Calculated properties

crystal & symmetry & case & method & remark & result & observed \\
\hline
SrCaO4 & C2 & +1.5% biaxial strain in the (001) plane & LDA & - & volume 13.3 Å3/atom & - \\
HfNiP & P-6m2 & ε_biax = +2.4% in the (0001) plane & r²SCAN & - & wavenumber of the lowest-lying optical phonon at the Brillouin zone centre (negative if imaginary) 125.6 cm⁻¹ & - \\
breithauptite (nickel monoantimonide) & P6_3/mmc & - & LDA & - & wavenumber of the lowest-lying optical phonon at the Brillouin zone centre (negative if imaginary) 139.3 cm⁻¹ & - \\
Ca2N2Se & C2/c & - & GGA-PBEsol & doubtful: two programs disagree under PBEsol & volume 18.0 Å3/atom & - \\
Y3GaSe2 & Immm & ε_biax = +2% in the (001) plane & optB88-vdW & - & electronic density of states near the Fermi level (within about 0.2 eV) 0.267 states/eV per atom & - \\
In4Al3Sb3As4 & R3m & cell parameters taken from In4Ga3Sb3As4 & GGA-PBEsol & without LO-TO splitting & ω_max(Γ) 344 cm⁻¹ & - \\
Pt5SnP & P4/mmm & - & PET-OMat-S (machine-learned potential) & - & volume 16.2 Å3/atom & - \\
MgPb2SnSe4 & C2/m & under 2 GPa & r²SCAN & - & wavenumber of the lowest-lying optical phonon at the Brillouin zone centre (negative if imaginary) 49.34 cm⁻¹ & - \\
Pd3Hf & Pm-3m & - & r²SCAN & doubtful: the average over energy may be far from the value at the Fermi level itself, and can even change the other way & electronic density of states near the Fermi level (within about 0.4 eV) 0.387 states/eV per atom & - \\
AsVO4 & I4_1/amd & - & HSE06 & - & computed direct band gap 2.436 eV & - \\
Cu2ZnAsS4 & I-42m & - & GGA-PBEsol & without LO-TO splitting & ω_max(Γ) 314 cm⁻¹ & - \\
ordered ScW0.5Mo0.5 & P4mm & - & r2SCAN+SOC & - & formation energy 0.07 eV per atom & - \\
germanium oxide & Ama2 & - & GGA-PBEsol & - & volume 16.3 Å3/atom & GeO2 (P42/mnm): volume 9.23 Å³/atom (diffraction) \\
K5AuI4 & C2/m & - & GW (G0W0 from HSE06) & - & computed direct band gap 5.739 eV & - \\
MgScNO & P4/mmm & uniaxially strained by +1.2% along [001] & TASK & - & computed direct band gap 1.653 eV & - \\
Ta8Cd & I4/mmm & - & PET-OMat-S (machine-learned potential) & - & wavenumber of the lowest-lying optical phonon at the Brillouin zone centre (negative if imaginary) 62.13 cm⁻¹ & - \\
PbGe3 & R3m & - & GGA-PBEsol & without LO-TO splitting & ω_max(Γ) 255 cm⁻¹ & - \\
Al3N2As & P3m1 & - & HSE06 & - & volume 13.7 Å3/atom & - \\
K2NaZnF6 & I4/m & - & r²SCAN & doubtful: the average over energy may be far from the value at the Fermi level itself, and can even change the other way & electronic density of states near the Fermi level (within about 0.2 eV) 0.842 states/eV per atom & - \\
Cs2KBr3 & P-3m1 & - & LDA & doubtful: it includes the strain energy of another functional's geometry & formation energy -1.98 eV per atom & - \\
Ag10InSn & C2/m & ε_biax = +1.5% in the (001) plane & HSE06 & doubtful & electronic density of states near the Fermi level (within about 0.4 eV) 0.227 states/eV per atom; energy relative to the unstrained structure 1.393 meV atom⁻¹ & - \\
Heusler Co2MnSb & Fm-3m & - & LDA & - & net magnetization 1.33 μB/atom & - \\
SrSn2N2 & R-3m & cell parameters taken from CaSn2N2 & LDA & - & computed direct band gap 1.094 eV & - \\
Nb2Cr3Co & R-3m & - & GGA-PBEsol & without LO-TO splitting & ω_max(Γ) 368 cm⁻¹ & - \\
Pt4I3Br5 & P1 & - & r2SCAN+SOC & doubtful & reciprocal of the direction-averaged inverse hole effective mass 1.850 m0 & - \\
alpha-quartz SiO2 & P3221 & +1.5% uniaxial strain along [0001] & GAM & - & volume 13.2 Å3/atom & unstrained SiO2 (P3221): volume 12.57 Å³/atom (diffraction) \\
MoGeO2 & R-3m & -3% uniaxial strain along [11-20], other dimensions held & HSE06 & - & computed energy gap 0.00 eV & - \\
Na2MgH4 & I4/mmm & - & LDA & doubtful & electron band mass 0.56 m0 & - \\
Tl3VSeS3 & R3m & - & r²SCAN & - & computed energy gap 1.85 eV & - \\
Cs2ZrBr5I & I4mm & -1.6% biaxial strain in the (100) plane & GGA-PBEsol & - & wavenumber of the lowest-lying optical phonon at the Brillouin zone centre (negative if imaginary) 20.35 cm⁻¹; mean clamped-ion dielectric constant 3.890; static refractive index n(0) averaged over directions 1.972 & - \\
Ir2CoNi & C2/m & uniaxial [100] strain of +1.5%, laterally clamped & r²SCAN & - & mean nearest-neighbour (NN) spacing 2.610 Å; shortest Ir nearest-neighbour distance 2.610 Å; first-shell Ir bond distance (max.) 2.667 Å & - \\
TiIrAg2 & P4/mmm & - & GGA-PBEsol & - & electronic density of states near the Fermi level (within about 0.2 eV) 0.960 states/eV per atom; mean carrier speed at the Fermi energy 2.381 10⁵ m/s; spin polarisation in the vicinity of the Fermi level 22.11 %; G_VRH 42.07 GPa; VRH-averaged elastic modulus E 117.0 GPa; elastic modulus C11 228.8 GPa & - \\